Simulation summary

Experiment gives MnNiSb (F-43m) a volume of 17.29 Å³/atom (diffraction). When C1b MnNiSb is calculated with DFT-PBE, the V/N is 17 Å³ per atom.
We ran DFT-r2SCAN on monoclinic K₃₅F₃₉ in P2/m and found that its V/N is 20 Å³ per atom.
We ran DFT-r2SCAN on LiBiSCl2 in Cmcm and found that its V/N is 22 Å³ per atom.
Experimentally, KFeO2 (Pbca) has a volume of 15.55 Å³/atom (diffraction). We ran r²SCAN+U on orthorhombic KFeO₂ in Ima2 and found that its V/N is 16 Å³ per atom.
When tetragonal Ba₂CuOsO₆ in I4/mmm is calculated with DFT-r2SCAN, the V/N is 13 Å³ per atom.
We ran r²SCAN+rVV10 on cubic CsRb₂Bi in Fm3̄m and found that its V/N is 45 Å³ per atom.
We ran DFT-r2SCAN on MgFe4As2 in P42/mnm and found that its V/N is 15 Å³ per atom.
When cubic KRuO₃ in Pn3̄ is calculated with DFT-r2SCAN, the V/N is 14 Å³ per atom.
Experiment gives K2BeF4 (Pnma) a volume of 14.41 Å³/atom (diffraction). When tetragonal K₂BeF₄ in I4̄ is calculated with DFT-HSE06, the V/N is 19 Å³ per atom.
When Li3BN2 (P42/mnm) is measured, the volume is 9.45 Å³/atom (diffraction). We ran r²SCANh on Li3BN2 in P21/c and found that its V/N is 9 Å³ per atom.
We ran DFT-r2SCAN on monoclinic Li₂Cu(CN)₃ in Cm and found that its V/N is 13 Å³ per atom.
When hexagonal CuB₉N₉I in P6̄ is calculated with DFT-r2SCAN, the V/N is 12 Å³ per atom.
We ran DFT-r2SCAN on hexagonal KTlTe in P6₃/mmc and found that its V/N is 36 Å³ per atom.
Experimentally, P4S5 (P21/m) has a volume of 23.20 Å³/atom (diffraction). We ran r²SCAN+rVV10 on beta-P₄S₅ and found that its V/N is 23 Å³ per atom.
When Hf3GeB4 in P-6m2 is calculated with DFT-PBE, the V/N is 12 Å³ per atom.
We ran r²SCAN+rVV10 on orthorhombic KLuMnSe₃ in Cmcm and found that its V/N is 26 Å³ per atom.
When cubic RbAgBr₃ in Pm3̄m is calculated with r²SCAN+rVV10, the V/N is 30 Å³ per atom.
We ran DFT-r2SCAN on full-Heusler Mn₂TiAl and found that its V/N is 13 Å³ per atom.
When tetragonal V₄Ni₇Sb₄ in P4̄2m is calculated with DFT-r2SCAN, the V/N is 14 Å³ per atom.
Experiment gives NaO2 (Pnnm) a volume of 13.53 Å³/atom (diffraction). When orthorhombic NaO₂ in Immm is calculated with r²SCAN+rVV10, the V/N is 12 Å³ per atom.
When LiMnP in P4/nmm is calculated with r²SCAN+rVV10, the V/N is 16 Å³ per atom.
We ran DFT-PBE on cubic Cs₂MgSiO₄ in F4̄3m and found that its V/N is 18 Å³ per atom.
We ran r²SCAN+rVV10 on tetragonal La₄Bi₄O₃S₈F in I4̄2m and found that its V/N is 22 Å³ per atom.
Measurements on CdP4 (P21/c) find a volume of 20.67 Å³/atom (diffraction). We ran DFT-PBE on monoclinic CdP₄ in P2₁/c and found that its V/N is 21 Å³ per atom.